Calculated properties

formula	symmetry	case	functional	remark	result	experiment
Mo3WTe8	Imm2, #44	(010)-plane biaxial strain: -1.5%	rev-vdW-DF2	-	computed VBM–CBM gap 0.69 eV	-
thortveitite-type cadmium pyroarsenate	-	-	PBE	-	computed Eg^dir 1.912 eV	-
Ti2Sc2S7	C2/m, #12	-	PBEsol	-	V/N 23.1 Å³/atom	-
InAuSbCl	Pmn21, #31	-	PBE+D3(BJ)	-	density 8.117 g/cm³; average nearest-neighbour interatomic distance 2.598 Å; unit cell dimension a 3.379 Å; b 9.829 Å; unit cell dimension c 5.778 Å; mean bond length between the Sb site and its 4 nearest neighbours 2.990 Å	-
LiTaO3 (lithium tantalate)	Cmcm, #63	-	HSE06@PBE	-	computed VBM–CBM gap 5.57 eV	LiTaO3 (R3c): band gap = 4.7 eV
SnSi5	Imm2, #44	biaxially strained by -3% in the (001) plane, cell otherwise fixed	GFN1-xTB (tight binding)	without LO-TO splitting	highest Γ-point phonon frequency 531 cm-1	-
SiO2 (silicon dioxide)	P6222, #180	under uniaxial strain of +0.5% in the [1-100] direction	MACE-MPA-0 (machine-learned potential)	-	strain energy per atom 0.144 meV per atom; axial stress under uniaxial loading (tensile positive) 0.656 GPa	-
ReMoS2Se2	P-6m2, #187	-	PBE+D3(BJ)	-	unit cell dimension a 3.153 Å; unit cell dimension c 12.55 Å; density 7.752 g/cm³; average nearest-neighbour interatomic distance 2.469 Å; shortest Se–X distance (X in the first shell) 2.536 Å; longest Se bond length in the first coordination shell 2.536 Å	-
TiZr2HfO8	I-42m, #121	under uniaxial strain of +0.5% in the [110] direction	r2SCAN	doubtful	CBM effective mass 2.94 m_0	-
SnTi2PbS6	P4/mmm, #123	-	PBE	-	unit cell dimension a 4.759 Å; unit cell dimension c 9.516 Å; density 4.730 g/cm³; average nearest-neighbour interatomic distance 2.572 Å	-
SnZrSe4	-	sheet, biaxial in-plane strain ε = +0.75%	PBEsol	-	WF 6.03 eV	-
CuP2 (copper diphosphide)	P21/c, #14	+0.75% [010]/[001] shear strain	PBE	doubtful	direction-averaged hole mass mh (harmonic mean) 0.412 m_0	-
cubic BTO	Pm-3m, #221	-	revPBE	-	V/N 13.3 Å³/atom	volume = 12.86 Å³/atom (diffraction)
Ni6FeMn	P4/mmm, #123	biaxially strained by +1.5% in the (100) plane, cell otherwise fixed	MACE-MPA-0 (machine-learned potential)	-	strain energy per atom 6.592 meV per atom; mean in-plane normal stress in the tension-positive convention 5.986 GPa	-
ZnHgO2	P3m1, #156	-	HSE06	-	computed VBM–CBM gap 0.36 eV	-
RuFe	P4/nmm, #129	-	MS2	-	N(E) within ~0.2 eV of EF 0.948 states/eV per atom; near-EF spin polarization 4.31 %; largest on-site spin moment 2.290 μ_B	-